Simulation summary

Calculations on In2B2P3Sb [R3m] with mTASK yield a calculated minimum direct band gap of 0.233 eV.

With DFT (PBEsol), we obtain for TaNb3As2P2 [No. 8] (-2.4% biaxial strain in the (001) plane) (remark: without LO-TO splitting) a maximum zone-center phonon frequency (no LO-TO splitting) of 414 cm-1.

With SevenNet-l3i5 (machine-learned potential), we obtain for NbCoNiAl [No. 216] (at 4.5 GPa) (remark: without LO-TO splitting) a maximum zone-center phonon frequency (no LO-TO splitting) of 246 cm-1.

With SevenNet-0 (machine-learned potential), we obtain for Ca2GaIO6 [No. 146] a ΔH_f of -1.86 eV per atom.

With optB86b-vdW, we obtain for CoSi (cobalt monosilicide) [No. 62] (+1% uniaxial strain along [010]) an electronic density of states near the Fermi level (within about 0.2 eV) of 0.596 states/eV per atom.

Calculations on Na2PbZnF6 [Fm-3m] with DFT (r2SCAN) yield a density of 4.316 g/cm3, an average nearest-neighbor distance ⟨d_NN⟩ of 2.257 angstrom, a lattice constant a of 8.732 angstrom and a mean distance d_avg of the 12 nearest atoms from the Na site of 3.092 angstrom.

With hybrid DFT (HSE06), we obtain for MgAlGaSnAs4 [I-4] a volume per atom of 25.2 Å^3/atom.

Calculations on BaLiSi [P63/mmc] with DFT (PBEsol) yield a lowest zone-centre optic mode frequency (negative when imaginary) of 64.03 cm-1.

Calculations on MoSnS2Se2 [No. 6] with rev-vdW-DF2 yield a ΔH_f of -0.44 eV per atom.

Calculations on AuSnSb2 [Cmmm] (at 0.5 GPa) with hybrid DFT (HSE06) yield a Fermi-surface average of v_F of 9.927 10⁵ m/s.

Calculations on In5Al3P8 [No. 160] with optB88-vdW yield a directional harmonic mean hole mass ⟨1/m_h*⟩⁻¹ of 0.247 m0.

Calculations on BeZnTe2 [No. 156] (-1.5% biaxial strain in the (0001) plane) with hybrid DFT (HSE06) yield a calculated band-gap energy of 2.43 eV.

With r²SCAN+SOC, we obtain for Sr2SnAgN [No. 123] an electronic density of states near the Fermi level (within about 0.2 eV) of 0.522 states/eV per atom.

Calculations on Cs3RbN6Br2 [No. 75] with AM05 yield a calculated minimum direct band gap of 4.131 eV.

Calculations on W2CuCS2 [P3m1] (on the lattice of Nb2CuCS2) with DFT (r2SCAN) yield a ρλ product along [001] of 80.86 10⁻¹⁶ Ω m².

With r²SCAN+rVV10, we obtain for SrNiSn3 [No. 42] a volume per atom of 24.2 Å^3/atom. Experiment gives SrNiSn3 (I4mm) a volume of 24.44 Å³/atom (diffraction).

With MACE-MPA-0 (machine-learned potential), we obtain for BaNi3Zn2 [P6/mmm] a ΔH_f of -0.11 eV per atom.

Calculations on Sr2CdO3 [No. 44] (+2.4% biaxial strain in the (001) plane, other dimensions held) with hybrid DFT (HSE06) (remark: doubtful: the cells may differ in a second way, such as a distortion that only some of them made, so their differences needn't come from the stated change) yield a lowest zone-centre optic mode frequency (negative when imaginary) of 85.78 cm-1.

Calculations on CdSc2O4 [No. 111] with B3LYP yield a calculated band-gap energy of 4.45 eV.

Calculations on TaMnRh2 [No. 123] with MACE-MPA-0 (machine-learned potential) (remark: without LO-TO splitting) yield a maximum zone-center phonon frequency (no LO-TO splitting) of 217 cm-1.

With r²SCAN+rVV10, we obtain for 1T-manganese dioxide [No. 164] a ΔH_f of -2.00 eV per atom. In experiments on MnO2 (TiO2 type), the formation enthalpy is -520 kJ/mol.

With DFT (r2SCAN), we obtain for Zn2InHgAl2 [No. 99] an energy relative to the composition-weighted average of ZnInAl and ZnHgAl in their P4/nmm forms of 1.346 meV per atom.

Calculations on Ti2O [Cmcm] with LDA (VWN) yield an electronic density of states near the Fermi level (within about 0.2 eV) of 0.437 states/eV per atom.

Calculations on AuCd2GaTe4 [No. 121] with hybrid DFT (HSE06) (remark: without LO-TO splitting) yield a maximum zone-center phonon frequency (no LO-TO splitting) of 195 cm-1.